DFT results

Within hybrid DFT (HSE06), NbBaS₃ (space group P6₃/mmc, No. 194) is found to have a calculated band gap of 0.00 eV. T2-Al₂MgC₂ (space group P3̄m1, No. 164) was studied in evGW0, where its calculated band gap equals 2.86 eV. In experiments on Li2GeO3 (Cmc21), the optical gap is 6.0 eV. Li₂GeO₃ (space group Cmc2₁, No. 36) was studied in hybrid DFT (HSE06), where its calculated band gap equals 5.70 eV. Within hybrid DFT (HSE06), ErMoO4Br (space group P-1) (remark: 4f levels left out) is found to have a calculated band gap of 2.99 eV. Within hybrid DFT (HSE06), HfGd₂S₅ (space group Pnma, No. 62) is found to have a calculated band gap of 1.96 eV. Within DFT (r2SCAN), WGdO₄Br (space group P1̄, No. 2) is found to have a calculated band gap of 2.89 eV. Within DFT-PBEsol, Nb₂CuCS₂ (space group P3m1, No. 156) is found to have a calculated band gap of 0.00 eV. Al₁₆ScSb₁₅O₄₈ (space group R3, No. 146) was studied in hybrid DFT (HSE06), where its calculated band gap equals 3.66 eV. Within DD-r2SCANH with spin-orbit coupling, Sr2LuNbO6 (space group P21/c) is found to have a calculated band gap of 5.73 eV. Measurements on HgSe (F-43m) find a band gap of 0.0 eV (zero-gap material). Within hybrid DFT (HSE06), cinnabar-type HgSe is found to have a calculated band gap of 1.42 eV. Zr₈ScBi₁₅O₄₀ (space group P1, No. 1) was studied in evGW0, where its calculated band gap equals 3.45 eV. Within hybrid DFT (HSE06), melilite-type MnBa₂Ge₂O₇ is found to have a calculated band gap of 3.56 eV.